Computed values

NaCrSi2O6 in C2/c | r²SCAN+rVV10 | V/N: 10 Å^3/atom; vs experimental value: volume 10.47 Å³/atom (diffraction)
RbMnCrS2 in I-4m2 | r²SCAN | V/N: 25 Å^3/atom
NaCuNb2S4 in P63mc | r²SCAN | V/N: 17 Å^3/atom
defect chalcopyrite CdAl2Te4 in I-4 | GGA-PBE | V/N: 34 Å^3/atom
coesite-type BeF2 in C2/c | HSE | V/N: 10 Å^3/atom; vs experimental value: BeF2 (P6222): volume 12.43 Å³/atom (diffraction)
Sr2ThHfO6 in R3 | PBE0 | V/N: 16 Å^3/atom
CoNi4Zn2Al3 in P4/mmm | r²SCAN | V/N: 12 Å^3/atom
Cs6HgBiF2 in Fm-3m | GGA-PBEsol | V/N: 40 Å^3/atom
Sr2MgCd in Fm-3m | r²SCAN | V/N: 35 Å^3/atom
Cs2LiAlF6 in P4/mmm | r²SCAN | V/N: 16 Å^3/atom
half-Heusler LiBeAs | HSE | V/N: 13 Å^3/atom; vs experimental value: LiBeAs (P4/nmm): volume 14.57 Å³/atom (diffraction)
TiNb2C3 in P-3m1 | r²SCAN | V/N: 11 Å^3/atom